[MACE-MPA-0 (machine-learned potential)] AuFe₁₆Ir in C2/m: formation energy from the elements = 0.04 eV per atom
[HSE06+D3(BJ)] ScSb3Se4Te2 in P1, neutral Sb vacancy (site 2 of 3), 30-atom cell, from the pure elements (remark: doubtful: it includes the strain energy of another functional's geometry): defect formation energy = 3.04 eV
[r2SCAN] Al₄GaPt in I4₁/amd: electronic density of states near the Fermi level (within about 0.4 eV) = 0.217 states/eV per atom
[r2SCAN+rVV10] Zn2SiO4 in I-42d, Ni substituting for Zn, 1 in 8: total magnetic moment per cell = 2 μB, highest spin magnetic moment among all atomic sites = 1.666 μB
[PBEsol] Cr₂O₆Ti in P-31m: electronic density of states near the Fermi level (within about 0.4 eV) = 0.431 states/eV per atom, DOS spin polarization near EF = 98.93 %, highest spin magnetic moment among all atomic sites = 1.908 μB
[PBEsol] Co₂Ga₃Ni(110) surface in P4/mmm, 5.9 Å film: surface energy = 1.70 J/m2
[TASK] ZrGeO4 in I41/a, Bi substituting for Zr, 25% Bi: total magnetic moment per cell = 0.958 μB, highest spin magnetic moment among all atomic sites = 0.200 μB
[r2SCAN] CoFe₃Mn(110) surface in Imm2, 7.9 Å film: electronic density of states near the Fermi level (within about 0.2 eV) = 0.919 states/eV per atom, DOS spin polarization near EF = -59.72 %, highest spin magnetic moment among all atomic sites = 3.422 μB
[WC] Rh3Zn2Sb in P-3m1: electronic density of states near the Fermi level (within about 0.2 eV) = 0.553 states/eV per atom
[r2SCAN] AuSn2Sb in R-3m, neutral H interstitial, 28-atom cell: maximum displacement of a host atom from its unrelaxed position = 0.347 Å
[r2SCAN] Au₂Ba₈P₂S₂SeTe in Pm: formation energy from the elements = -1.65 eV per atom
[r2SCAN] W5RuPt4 in P4/mmm, (101) surface, 10.8 Å film: computed E_gap = 0.00 eV
[HSE06] RbLiTeCl6 in P312, neutral Li interstitial, 27-atom cell, from the pure elements (remark: doubtful: it includes the strain energy of another functional's geometry): defect formation energy = -1.04 eV
[HISS] Cd2SeTe in P3m1: computed widest band gap in the vicinity of the Fermi level = 1.410 eV, computed gap between the highest occupied and lowest unoccupied levels = 1.410 eV
[r2SCAN] Cu₄MgSc₂Y in R-3m, silver dopant on a copper site (11-fold site), 1 in 16: lattice constant a = 4.567 Å, c = 23.66 Å, avg. dopant–NN distance (11 neighbors) = 3.053 Å, ΔV_atom/V_atom = 1.106 %
[PBEsol] CoPd in P21/m: electronic density of states near the Fermi level (within about 0.4 eV) = 1.068 states/eV per atom, DOS spin polarization near EF = -72.26 %, highest spin magnetic moment among all atomic sites = 1.893 μB; vs expt.: Co0.5Pd0.5 (alloy, Fm-3m): ordered moment 1.97 μB (for Co, magnetic diffuse neutron scattering)